Computed values

At the DFT (r2SCAN) level, yttrium magnesium oxide (YMgO) (Cmce) shows a modulus of rigidity (G) of 22 GPa and a tensile modulus of 59 GPa.
According to r2SCAN+rVV10, the (001) face of ordered As2Te0.75S2.25 (P-1) has a semilocal ionization energy of 5.16 eV and a semilocal EA of 4.53 eV.
According to r2SCAN+rVV10, hematite (Fe2O3) has a total magnetic moment per atom of 0.0 μB per atom. As measured, it has a saturation moment per atom of 0.002 μB (α (hematite), in a saturating field, along perpendicular to [111], weak ferromagnetic moment of canted antiferromagnet).
According to DFT (r2SCAN), a zinc interstitial in ordered Hf0.5Zr0.5N (R-3m) (remark: with one N atom pushed out of its site, with the framework broken) has a binding energy E_b of one inserted Zn atom of -7.80 eV.
At the DFT (r2SCAN) level, intermetallic YNiPb (Pnma) (remark: another defect is cheaper) shows a ΔE for the lowest-energy site swap of two unlike atoms of 1.82 eV.
At the QSGW level, silver bismuth sulfide (AgBiS2) (R-3m) shows a minimum vertical gap E_g,dir in qsGW of 1.95 eV.
At the DFT (r2SCAN) level, the (211) face of barium copper tin selenide (BaCu2SnSe4) (Ama2) (remark: may be polar) shows a surface energy σ of 0.5 J/m2.
According to DFT (r2SCAN), potassium copper tantalum selenide (K2CuTaSe4) (Fddd) has an atomic volume of 30 Å^3/atom. When K2CuTaSe4 (Fddd) is measured, the volume is 28.92 Å³/atom (293 K, diffraction).